First-principles data

Crystal; Space group; System; Functional; Remark; Result; expt.
BiY4Te3; Pmmm; -; PET-MAD-S 1.6 (machine-learned potential); -; energy relative to the I4/mmm ordering -0.072 meV atom⁻¹; -
ordered In0.5Al0.5Te; I-42d; -; TASK; -; mh* (harmonic average over directions) 0.522 m0; -
Lu2CN2O2; P63/mmc; fixed In2CN2O2 cell; HSE06; -; calculated electronic band gap 5.41 eV; -
WSeS (tungsten sulfide selenide); C2/m; C2/m-ordered, unlike-pair fraction 55%; PET-OMAD-S+D3(BJ) (machine-learned potential); -; enthalpy of formation -0.80 eV per atom; -
AlW2TiC2; P63/mmc; -; PBEsol; -; density of states within about 0.4 eV of the Fermi energy 0.408 states/eV per atom; -
Co2B; I4/mcm; +2.4% biaxial strain in the (001) plane; LDA; -; volume 8.3 Å³ per atom; unstrained Co2B (I4/mcm): volume = 8.85 Å³/atom (diffraction)
PbTe; P63/mmc; -1% uniaxial strain along [0001]; SCAN; -; "strain energy per atom 0.603 meV atom⁻¹; uniaxial stress σ (positive in tension) -0.520 GPa"; -
MnReIr8; P4/m; spins up-up-down; WC; doubtful; energy relative to the solution from a ferromagnetic initial guess 13.31 meV per Mn atom; -
CH7Al3O; P-1; on the lattice of CH7Ga3O; HSE06+D3(BJ); -; calculated direct band gap 3.065 eV; -
GaVO4; Cmcm; +1.5% uniaxial strain along [100], other dimensions held; HSE06; -; calculated electronic band gap 4.74 eV; -
VMnFeIn; F-43m; on the lattice of VMnFeAl; PBEsol+DMFT; -; "long-time d-shell moment in the paramagnet (maximum over sites) 0.676 Bohr magnetons; largest equal-time local magnetic moment of any d shell 2.022 Bohr magnetons; mass enhancement factor 1.610"; -
SnFeLaN; P4/nmm; ferromagnetic configuration; r²SCAN; -; net spin moment 0.61 μ_B/atom; -
Ag2Au8NbTa; P4/mmm; -; WC; -; calculated electronic band gap 0.00 eV; -
VCsBr6; F-43m; -; r²SCAN; doubtful; mh* (harmonic average over directions) 1.485 m0; -
3R-TaS2; R3m; +0.5% biaxial strain in the (0001) plane; r2SCAN+D3(BJ); -; "unit-cell parameter a 3.338 Å; c-axis lattice parameter 18.29 Å; density 6.921 g/cc; mean nearest-neighbour (NN) spacing 2.471 Å; minimum first-shell coordination distance d_min of S 2.470 Å; largest S–ligand distance in the first coordination shell 2.472 Å"; "unstrained TaS2 (3-layer polytype, R3m): a = 3.32, c = 17.94 Å (powder X-ray diffraction); unstrained TaS2 (hexagonal): density = 6.86 g/cm³ (298 K)"
PbHfMg2; P4/mmm; strained +4.5% in shear between [100] and [001]; HISS; -; calculated electronic band gap 0.00 eV; -